Computed values

1. AlRuMo₆C₄ in P6̄m2, no. 187, lattice parameters set to Ti₆RuAlC₄ values: r2SCAN density of states within about 0.4 eV of the Fermi level 0.643 states/eV per atom
2. In₃Ni₃Rh₃ScY₂ in Imm2, no. 44, -0.5% isotropic strain within the (010) plane: r²SCAN+rVV10 density of states within about 0.4 eV of the Fermi level 0.619 states/eV per atom, energy relative to the unstrained cell 0.541 meV/atom, mean in-plane stress, positive in tension -1.085 GPa
3. AlWTi₂ in P4/mmm, no. 123: HSE06 density of states within about 0.4 eV of the Fermi level 0.421 states/eV per atom
4. Mn₂LaGe₂ in Fmmm, no. 69: r²SCAN+rVV10 density of states within about 0.4 eV of the Fermi level 0.489 states/eV per atom, spin polarisation near the Fermi level -46.63 %, largest spin moment on one atom 3.978 μB; vs expt.: Mn2LaGe2 (I4/mmm): ordered moment = 3.13 μB (for Mn, roughly, the total of in-plane spiral and ferromagnetic components, at 28 K, by neutron diffraction, on a powder)
5. C14 MoBe₂: r2SCAN density of states within about 0.4 eV of the Fermi level 0.274 states/eV per atom
6. BiIn₆Ba₂Sb in Amm2, no. 38: HSE06 density of states within about 0.4 eV of the Fermi level 0.372 states/eV per atom, energy of mixing from BaIn3Bi and BaIn3Sb in the I4mm structure 0.332 meV/atom
7. TaAu4 in I4/m: PBEsol density of states within about 0.4 eV of the Fermi level 0.658 states/eV per atom
8. IrVNb₂ in Ama2, no. 40: r²SCAN+SOC density of states within about 0.4 eV of the Fermi level 0.757 states/eV per atom, energy of mixing from Nb3Ir and V3Ir in the Pm-3n structure 50.43 meV/atom